crystal & space group & system & method & remark & result & measured \\
\hline
Li4Fe4As3Bi & P4mm & - & PBE & - & DOS near E$_{F}$ (about ±0.4 eV) 0.662 states/eV per atom; electron spin polarization in an energy window around E$_{F}$ -30.45 %; maximum spin magnetic moment on a single atom 0.423 Bohr magnetons & - \\
AlAs$_{3}$BIn & Cm, monoclinic & - & PBEsol & - & volume per atom 20.9 Å^3/atom & - \\
CdMnTe$_{2}$ & P$\bar{3}$m1, trigonal & - & RPBE & - & volume per atom 28.4 Å^3/atom & - \\
arsenic & - & 2D form, biaxial in-plane strain ε = -2% & PBEsol & doubtful & strain energy 9.370 meV per atom & - \\
Ag5CuSn2 & Pmm2 & -3% biaxial strain in the (100) plane & revTPSS & doubtful & DOS near E$_{F}$ (about ±0.2 eV) 0.238 states/eV per atom & - \\
lanthanum aluminate & I4/mcm, tetragonal & +3% isotropic strain within the (001) plane & PBE0@PBE & - & theoretical bandgap energy 6.22 eV & unstrained LaAlO3 (perovskite): band gap 5.6 eV (d-state bandgap) \\
cinnabar mercury telluride & - & under an applied pressure of 1 GPa & LDA & - & volume per atom 27.8 Å^3/atom & HgTe (F-43m) at ambient pressure: volume 34.01 Å³/atom (diffraction) \\
Fe$_{2}$InO$_{4}$ & R$\bar{3}$m, rhombohedral & +3% (0001) biaxial strain, out-of-plane dimension fixed & PBEsol & - & average nearest-neighbor distance ⟨d$_{NN}$⟩ 2.042 Å; shortest Fe nearest-neighbour distance 2.005 Å; longest Fe–neighbour distance in the first coordination sphere 2.165 Å & - \\
Lu$_{3}$NTe$_{3}$ & P$\bar{6}$2m, hexagonal & - & LDA & doubtful: it includes the strain energy of another functional's geometry & formation energy per atom -1.31 eV atom⁻¹ & - \\
Os4Hg3Si3 & C2/m & - & LDA & - & formation energy per atom 0.10 eV atom⁻¹ & - \\
NiO$_{9}$P$_{3}$Rb & R3, rhombohedral & - & MACE-MPA-0 (machine-learned potential) & without LO-TO splitting & highest phonon wavenumber at q = 0 (without LO–TO splitting) 1173 1/cm & - \\
PbSi5C6 & P3m1 & - & PET-OMat-S (machine-learned potential) & - & formation energy per atom 0.18 eV atom⁻¹ & - \\
NaO$_{6}$RbTa$_{2}$ & P4/mmm, tetragonal & - & PBEsol & - & volume per atom 12.7 Å^3/atom & - \\
O$_{8}$Ti$_{3}$Zr & C222, orthorhombic & - & PBEsol & - & a-axis lattice constant 5.405 Å; lattice parameter b 9.893 Å; c-axis length 5.414 Å; calculated density 4.162 g cm⁻³; average nearest-neighbor distance ⟨d$_{NN}$⟩ 1.939 Å & - \\
L11 CuNi & - & - & WC & - & average Fermi velocity 3.286 10⁵ m/s & - \\
In4Al2P3As3 & Pmm2 & -1% biaxial strain in the (001) plane & PET-OMat-S (machine-learned potential) & - & strain energy 1.440 meV per atom; mean in-plane normal stress in the tension-positive convention -0.901 GPa & - \\
AlGa$_{3}$N$_{4}$ & P3m1, trigonal & - & r²SCAN+SOC & - & volume per atom 11.1 Å^3/atom & - \\
CN$_{3}$Nb$_{2}$Ta$_{2}$ & Cmmm, orthorhombic & - & r2SCAN & - & DOS near E$_{F}$ (about ±0.2 eV) 0.357 states/eV per atom & - \\
AgAu$_{6}$RbS$_{4}$ & Cm, monoclinic & - & HSE06@PBE & - & theoretical bandgap energy 1.66 eV & - \\
Al$_{4}$CuRu & I422, tetragonal & uniaxially strained by +0.5% along [110] & optB88-vdW & - & volume per atom 15.9 Å^3/atom & - \\
NbWMo2Se8 & Pmm2 & +0.8% biaxial strain in the (010) plane & PBE+D3(BJ) & - & strain energy 1.615 meV per atom; mean in-plane normal stress in the tension-positive convention 1.696 GPa & - \\
CaCdS$_{8}$Zn$_{6}$ & P$\bar{4}$2m, tetragonal & - & LDA & - & electron band mass 0.17 m0 & - \\
F$_{5}$Tl$_{2}$V & Cmcm, orthorhombic & - & r2SCAN & - & theoretical k-mesh bandgap (can be wider than the actual bandgap, values under 0.1 eV given as 0) 1.16 eV & - \\
Ni3Cu3Sn2 & Pm & - & PBEsol & - & DOS near E$_{F}$ (about ±0.2 eV) 0.483 states/eV per atom & - \\